Simulation summary

Compound, Symmetry, System, Method, Remark, Result, expt.
(10-10)-oriented wurtzite CdS surface, "P6₃mc, hexagonal", film 10.7 angstroms in thickness, PBE, -, IP 5.89 eV, CdS (P63mc): ionisation energy 7.21 eV
Co₂Ge, "Pnma, orthorhombic", "point defect As_Ge, 25% As doping", SCAN, -, DOS within ~0.4 eV of EF 0.571 states/eV per atom; spin polarisation near the Fermi level -25.86 %; total magnetic moment per cell 6.096 μ_B; max. atomic spin moment ms 1.189 μ_B, -
alpha-FeF₃, -, "point defect Liᵢ⁰, 32-atom simulation cell, +1.5% equibiaxial strain parallel to (0001)", r²SCAN, doubtful, total magnetic moment per cell 0.047 μ_B; max. atomic spin moment ms 3.987 μ_B, -
CdGa2GeN4, I-4, "Ag substituting for Cd, under +1.5% of biaxial strain in the (001) plane, 1 in 4", PBEsol, doubtful, total magnetic moment per cell 0.333 μ_B; max. atomic spin moment ms 0.077 μ_B, -
InBPSb, "P3m1, trigonal", -, PBE, -, a 3.926 angstrom; c 6.671 angstrom; ρ 5.190 g/cm³; mean nearest-neighbour (NN) spacing 2.218 angstrom; minimum nearest-neighbour distance 1.985 angstrom, -
CdCl₂, "R-3m, rhombohedral", "2D sheet, 1L nanosheet", PBEsol+D3, -, IP 7.76 eV, -
FeGa, "Pm-3m, cubic", "point defect Pb_Ga, 1/16 substitution", PBEsol, -, DOS within ~0.4 eV of EF 1.118 states/eV per atom; spin polarisation near the Fermi level -45.97 %; max. atomic spin moment ms 1.082 μ_B, -
PdTaNbS₆, -, 2D sheet, LDA, -, work function φ 5.76 eV, -
rock salt BaSe, -, -, HSE06@PBE, -, calculated lowest direct bandgap 3.039 eV, "smallest direct gap 3.66 eV (NaCl type, single crystal, 2 K, direct gap at X point)"
(010)-oriented RhIrO₄ surface, "Cmmm, orthorhombic", film 12.7 angstroms in thickness, PBEsol, -, DOS within ~0.2 eV of EF 0.652 states/eV per atom, -
Rb2CdCl4, I4/mmm, "neutral Cd vacancy, 35-atom cell, from the pure elements", PET-OMat-S (machine-learned potential), -, formation energy E_f 5.12 eV, -
WSSe, Cm, -, TPSS, -, calculated bandgap energy 0.80 eV, "WSSe (P3m1): optical gap 1.9 eV (film, 1 layer, 0 K, photoluminescence)"
Hf3SnSe2S6, -, sheet, r²SCAN, -, a 7.424 angstrom; lattice constant b 12.76 angstrom; thickness excluding van der Waals radii 3.250 angstrom, -
Ni3Ga4, C2/m, -, vdW-DF-C09, -, calculated bandgap energy 0.00 eV, -
MgGeO₃, "R32, rhombohedral", "point defect Ge_Mg⁰, supercell size: 40 atoms", HSE06@PBE, -, calculated width of the largest electronic gap close to EF 2.955 eV; calculated highest occupied to lowest unoccupied eigenvalue gap 1.791 eV, "undoped MgGeO3 (Pbca): optical gap 5.68 eV (polycrystal, 295 K, diffuse reflectance)"
(11-20)-oriented K₂PtSi₂ surface, "P-3m1, trigonal", film 8.6 angstroms in thickness, PET-OMat-S (machine-learned potential), "doubtful: the cells may differ in a second way, such as a distortion that only some of them made, so their differences needn't come from the stated change", surface energy γ 0.17 J/m², -
(100)-oriented NiCuAl₂ surface, "Imm2, orthorhombic", film 6.9 angstroms in thickness, PBEsol, doubtful, DOS within ~0.2 eV of EF 0.378 states/eV per atom, -
(010)-oriented Li₂TaNbO₆ surface, "Amm2, orthorhombic", film 10.0 angstroms in thickness, PBE, -, calculated bandgap energy 2.98 eV, -
B1 NbC, -, "point defect Ta_Nb, 1/16 substitution", r²SCAN, -, ΔE_sub -0.08 eV, -
Li2MgMn3O8, R-3m, "Fe substituting for Mn, 1 in 6", PBE, -, a 5.756 angstrom; c 14.69 angstrom; avg. dopant–NN distance (6 neighbors) 1.911 angstrom; relative change in volume per atom -0.468 %, -
MgZn2S3, P3m1, "neutral Zn vacancy (site 2 of 2), 24-atom cell", PBEsol+D3(BJ), "doubtful: the moment doesn't fit the electron count, so bands are partly filled on this k-mesh", calculated width of the largest electronic gap close to EF 2.225 eV; calculated highest occupied to lowest unoccupied eigenvalue gap 0.000 eV, -
RhCo₂, "P3m1, trigonal", -, PBE, doubtful: it includes the strain energy of another functional's geometry, enthalpy of formation 0.08 eV atom⁻¹, -
SnO₂, -, "(110) slab, t ≈ 7 Å, outermost Sn atoms replaced with Zr", HSEsol, -, calculated bandgap energy 3.31 eV, -
Co₃Pd₂, "C2/m, monoclinic", -, PBEsol, -, DOS within ~0.2 eV of EF 0.945 states/eV per atom; spin polarisation near the Fermi level -72.27 %; max. atomic spin moment ms 1.809 μ_B, -
Pd₂Ni₃, -, "(100) slab, ≈7-Å-thick layer, film plane {211} in the underlying cubic frame, outermost Pd exchanged for In", PBE, -, work function φ 4.21 eV, -
ZrSnSe₄, "I-4, tetragonal", -, r2SCAN+rVV10, -, conduction-band effective mass 0.63 m₀, -
(10-10)-oriented alpha-Li₃N surface, -, film 15.6 angstroms in thickness, PBEsol, -, IP 2.80 eV, -
TaNbSi, "P3m1, trigonal", -, MACE-MPA-0 (machine-learned potential), -, bulk modulus 149 GPa, -
BiSbTe₃, -, "point defect Pb_Sb in a sheet, 1/4 substitution", r²SCAN, -, work function φ 5.28 eV, -
bcc Ta, -, "point defect Mn_Ta, 1/32 substitution", PET-OMat-S (machine-learned potential), -, ΔE_sub -0.04 eV, -
PbSnO₂, -, 2D sheet, HSE06@PBE, -, IP 5.27 eV, -
Pt₂S₂SeTe, "P3m1, trigonal", -, PBE+D3(BJ), -, a 3.755 angstrom; c 9.570 angstrom, -